Within GGA-PBEsol, orthorhombic RuNiGe$_2$ (010) (Pmn2$_1$, No. 31) (film 5.7 angstroms in thickness) is found to have a calculated band gap of 0.00 eV.

Within r²SCAN, the (11-20) surface of Cd2PCl (P3m1) (4.3 Å film) is found to have a calculated band gap of 2.21 eV.

Within PBE0@PBE, monoclinic Al$_2$Se$_3$ (Cc, No. 9) is found to have a calculated band gap of 3.59 eV. When Al2Se3 (Cc) is measured, the band gap is 3.1 eV (α, monoclinic).

TiSn3S4Se4 (C2/m) was studied in GGA-PBEsol, where its calculated band gap equals 0.00 eV.

Within vdW-DF-cx, the (10-10) surface of CoAu3Cu2Sn6 (P-3m1) (7.2 Å film) is found to have a calculated band gap of 0.00 eV.

Within DFT-LDA, the (10-10) surface of InSc2N3 (P-3m1) (8.4 Å film) is found to have a calculated band gap of 0.31 eV.

cubic Li$_3$NbTe$_4$ (P$\bar{4}$3m, No. 215) was studied in HSE06@PBE, where its calculated band gap equals 2.40 eV.

Within r²SCAN, MgZnO2 (R3m) is found to have a calculated band gap of 2.12 eV. In the lab, Mg0.5Zn0.5O (alloy) shows a band gap of 4.5 eV (film, metastable solid solution).

orthorhombic GeSi$_2$O$_6$ (C222, No. 21) was studied in PBE0, where its calculated band gap equals 7.31 eV.

Within HSE06@PBE, a two-dimensional crystal of monoclinic WMoS$_2$Se$_2$ (Pm, No. 6) (1-layer) is found to have a calculated band gap of 2.13 eV. Experimentally, WMoS2Se2 (alloy, P63/mmc) has an optical gap of 1.74 eV (nanostructure, UV-Vis absorbance).

rhombohedral TaCu (10$\bar{1}$0) (R$\bar{3}$m, No. 166) (film 5.6 angstroms in thickness) was studied in GGA-PBE, where its calculated band gap equals 0.00 eV.

Within HSE06@PBE, a sheet of CdZnCl4 (C2/m) (2 layers) is found to have a calculated band gap of 5.25 eV.